According to PBEsol, ZrTiCoSi₂ (I4̄m2, no. 119) has a volume per atom of 15.0 A^3/atom.
At the r2SCAN level, KRuO₃ (R3̄, no. 148) (ε_biax = +4.5% in the (0001) plane) shows a volume per atom of 15.3 A^3/atom.
According to PBEsol, aluminum niobate (Cmcm, no. 63) has a volume per atom of 11.8 A^3/atom.
According to r2SCAN, ZrTa₄Mo (Amm2, no. 38) (ε_biax = -3% in the (010) plane) has a volume per atom of 17.9 A^3/atom.
According to PBEsol, ZnWSe₄ (P2/c, no. 13) has a volume per atom of 21.9 A^3/atom.
At the HSE06 level, BaRh₂Sn (P6₃/mmc, no. 194) shows a volume per atom of 24.5 A^3/atom.
According to PBEsol, Cs2InSb (P21/m) (-1% uniaxial strain along [010]) has a volume per atom of 46.9 A^3/atom.
According to MACE-MPA-0 (machine-learned potential), ordered Al₀.₅In₀.₅P₀.₂₅As₀.₂₅Sb₀.₅ (Amm2, no. 38) has a volume per atom of 28.5 A^3/atom.
In the lab, C24H12B2N4S4 (P-1) at ambient pressure shows a volume of 12.65 Å³/atom (173 K, diffraction). At the rVV10 level, C₂₄H₁₂B₂N₄S₄ (P1̄, no. 2) (1 GPa) shows a volume per atom of 11.4 A^3/atom.
At the MACE-MPA-0 (machine-learned potential) level, Y₂Re₂CSi₂ (C2/m, no. 12) (6 GPa) shows a volume per atom of 16.4 A^3/atom.
According to TM, Pd₃Mg₇ (Im3̄m, no. 229) has a volume per atom of 19.6 A^3/atom.
According to PBEsol, CsRbOsO4 (I-4) (I-4 order with 78% unlike pairs) has a volume per atom of 26.3 A^3/atom.
At the r2SCAN level, ordered Sc₄As₀.₅P₀.₅Bi₃ (Immm, no. 71) (ε_biax = -0.5% in the (100) plane) shows a volume per atom of 25.0 A^3/atom.
According to PBEsol, Ta₄Pd (Fmmm, no. 69) has a volume per atom of 17.0 A^3/atom.
As measured, CdGeO3 (C2/c) has a volume of 13.41 Å³/atom (diffraction). At the PBEsol level, cadmium metagermanate perovskite shows a volume per atom of 10.4 A^3/atom.
According to GAM, Sc₂FeGa₄Ge₂ (I4/mmm, no. 139) has a volume per atom of 17.4 A^3/atom.
According to PBEsol, W4CoGaS8 (F-43m) has a volume per atom of 16.8 A^3/atom.
In experiments on C18H12N4 (P-1), the volume is 11.19 Å³/atom (295 K, diffraction). According to r²SCAN+D3(BJ), C₁₈H₁₂N₄ (P1̄, no. 2) (remark: doubtful: the cell isn't fully relaxed) has a volume per atom of 10.5 A^3/atom.
According to PBEsol, ZrNi2Cu3 (P6/mmm) has a volume per atom of 13.0 A^3/atom.
According to PBEsol, Rh8Ge (I4/mmm) (+3% biaxial strain in the (110) plane) has a volume per atom of 13.8 A^3/atom.
At the PBEsol level, Zr₂Ir₃CuSi₄ (P4̄m2, no. 115) shows a volume per atom of 15.4 A^3/atom.
At the PET-OMat-S (machine-learned potential) level, MgLi2SiS4 (C2) shows a volume per atom of 20.6 A^3/atom.
According to HSE06, Zn₅In₂S₈ (I4̄m2, no. 119) has a volume per atom of 21.9 A^3/atom.
At the SevenNet-l3i5 (machine-learned potential) level, BaCoGa₆ (P4/mmm, no. 123) (10 GPa) shows a volume per atom of 17.4 A^3/atom.
At the r2SCAN level, SnGeTe4 (P-42c) (remark: doubtful: it relaxed to a cell whose proportions differ from the given one's by over 8%) shows a volume per atom of 37.4 A^3/atom.
At the r2SCAN level, Mo₃Al₂C (P4₁32, no. 213) (ε_biax = +1.5% in the (110) plane) shows a volume per atom of 13.7 A^3/atom.
According to r²SCAN+D3(BJ), TaSn₃S₈ (P3̄m1, no. 164) (ε_biax = -1% in the (0001) plane) has a volume per atom of 21.7 A^3/atom.
At the PET-OMAD-S (machine-learned potential) level, LuAgS₂ (I4₁md, no. 109) (6 GPa) (remark: doubtful) shows a volume per atom of 18.5 A^3/atom.
In the lab, LuAsO4 (I41/amd) shows a volume of 12.53 Å³/atom (diffraction). According to r2SCAN, lutetium arsenate (P2₁/c, no. 14) has a volume per atom of 10.8 A^3/atom.
Experiment gives NiFe (P4/mmm) a volume of 11.49 Å³/atom (diffraction). According to PET-OMat-S (machine-learned potential), NiFe (P4/nmm, no. 129) has a volume per atom of 11.2 A^3/atom.
At the PBEsol level, La5As4Sb (I4/mmm) (+1.5% biaxial strain in the (001) plane) shows a volume per atom of 30.3 A^3/atom.
When C22H14N2 (P21/c) at ambient pressure is measured, the volume is 9.59 Å³/atom (293 K, diffraction). At the r²SCAN+D3(BJ) level, C₂₂H₁₄N₂ (P2₁/c, no. 14) (1.5 GPa) shows a volume per atom of 8.4 A^3/atom.